DFT results

We ran PBEsol on ordered Mg<sub>0.6</sub>Zn<sub>0.4</sub>O (100) (C2/m) (12.9 Å film) and found that its mean NN distance is 2.010 Å, its slab thickness d between the centres of the outermost atoms is 11.85 Å and its minimum nearest-neighbour distance is 1.893 Å.

We ran AM05 on the Si<sub>N</sub> defect in AlGaNP (Pmm2) (25% Si) (remark: doubtful: the average over energy may be far from the value at the Fermi level itself, and can even change the other way) and found that its DOS within ~0.4 eV of E<sub>F</sub> is 0.172 states/eV per atom.

When alpha-Bi<sub>2</sub>Se<sub>3</sub> is calculated with PBE+D3 (remark: doubtful: the gap is so narrow that the bands may be crossed or inverted), the computed E<sub>g</sub> is 0.1 eV. In the lab, it shows a band gap of 0.2 eV (trigonal layered, optical measurement).

When a sheet of FeBr3 (R-3) (2 layers) is calculated with HSE06, the magnetization M is 1.2 Bohr magnetons per atom.

When Bi<sub>3</sub>Ba<sub>2</sub> (Immm) is calculated with PBEsol, the atomic volume is 38 Å³ per atom. Experimentally, it has a volume of 38.43 Å³/atom (293 K, diffraction).

We ran PBEsol on AlNi (R-3m) and found that its DOS within ~0.2 eV of E<sub>F</sub> is 0.388 states/eV per atom and its mean Fermi velocity ⟨v<sub>F</sub>⟩ is 6.391 10⁵ m/s.

We ran HSE06@PBE on CsAuBr3 perovskite (I4/mmm) and found that its computed E<sub>g</sub> is 1.2 eV. Experimentally, it has an optical gap of 1.6 eV (distorted perovskite, optical reflectivity).

We ran HSE06@PBE on a (110)-oriented film of InN (about 11 Å thick) and found that its conduction band minimum below the vacuum level is 5.0 eV.

When PbBrI (R3m) is calculated with LDA, the atomic volume is 36 Å³ per atom.

When Cd<sub>3</sub>SeTe<sub>2</sub> (010) (Imm2) (6.9 Å film) is calculated with PBE, the surface formation energy is 0.2 J/m².

We ran PBE on ordered TiSi<sub>0.5</sub>Ge<sub>1.5</sub> (100) (C2) (4.3 Å film) and found that its work function Φ is 4.3 eV.

We ran r²SCAN on the Sc<sub>Zr</sub> defect in NbZrF<sub>6</sub> (Fm-3m) (1 in 4) (remark: doubtful) and found that its DOS within ~0.4 eV of E<sub>F</sub> is 0.832 states/eV per atom.